DFT results

Compound & Space group & Case & Theory & Result & measured \\
\hline
AuCu3-type YIn3 & Pm-3m & - & PW91 & isotropic Poisson ratio (VRH) 0.305; longitudinal sound speed in the polycrystalline material 3.474 km/s; polycrystalline shear wave velocity 1.839 km/s; Θ$_D$ (elastic) 208.8 K & - \\
GeSb2Te4 & I-4m2 & at 2 GPa & DFT-r2SCAN & calculated band gap 0.00 eV & - \\
ZrHfN & Cmmm, no. 65 & +2% uniaxial strain along [010] & r2SCAN+SOC & mean atomic volume 15.9 Å³ per atom & - \\
Fe$_2$Th & Fd$\bar{3}$m, no. 227 & at 9 GPa & DFT-r2SCAN & mean density of states in a window of roughly ±0.2 eV centred on E$_F$ 1.045 states/eV per atom; spin polarization around the Fermi energy -46.81 %; max. atomic spin moment m$_s$ 2.316 Bohr magnetons & - \\
WMoO6 & P4mm & - & DFT-r2SCAN & formation energy from the elements -2.18 eV per atom & - \\
Ti$_2$PbCaO$_6$ & P4mm, no. 99 & +2.4% uniaxial strain along [110] & DFT-PBEsol & mean atomic volume 12.1 Å³ per atom & - \\
TlCuF$_4$ & Cmmm, no. 65 & at 1 GPa & LDA+U & total magnetic moment per atom 0.13 μB per atom & - \\
SnGe$_9$ & Imm2, no. 44 & - & DFT-PBE & formation energy from the elements 0.02 eV per atom & - \\
Bi$_2$OSCl$_2$ & P$\bar{4}$m2, no. 115 & - & DFT-PBEsol & lattice parameter along the a axis 4.183 Å; cell length c 7.324 Å; mass density 6.957 g/cc; avg. NN distance r$_{NN}$ 2.758 Å & - \\
Ni$_2$ThSi$_2$ & I4/mmm, no. 139 & - & DFT-r2SCAN & formation energy from the elements -0.86 eV per atom & - \\
NbTaCN & P$\bar{6}$, no. 174 & +0.75% biaxial strain in the (11-20) plane & DFT-PBE & mean atomic volume 12.0 Å³ per atom & - \\
beta-silicon nitride & P6$_3$/m, no. 176 & +2% biaxial strain in the (0001) plane & HSE06@PBE & calculated E$_g$^dir 6.040 eV & unstrained Si3N4 (Fd-3m): band gap = 4.85 eV (powder, soft X-ray emission and absorption) \\
V2O5 & Cmmm & - & AM05 & mean density of states in a window of roughly ±0.2 eV centred on E$_F$ 0.183 states/eV per atom & - \\
Cd$_3$BN$_3$ & P4/mmm, no. 123 & +2% uniaxial strain along [100] & SevenNet-l3i5 (machine-learned potential) & mean atomic volume 14.2 Å³ per atom & - \\
Ti$_6$CN$_5$ & P2/m, no. 10 & +3% uniaxial strain along [010] & GFN1-xTB (tight binding) & mean atomic volume 9.4 Å³ per atom & - \\
VMo$_3$S$_2$Te$_6$ & Pmm2, no. 25 & +1.5% biaxial strain in the (010) plane & rev-vdW-DF2 & mean atomic volume 24.1 Å³ per atom & - \\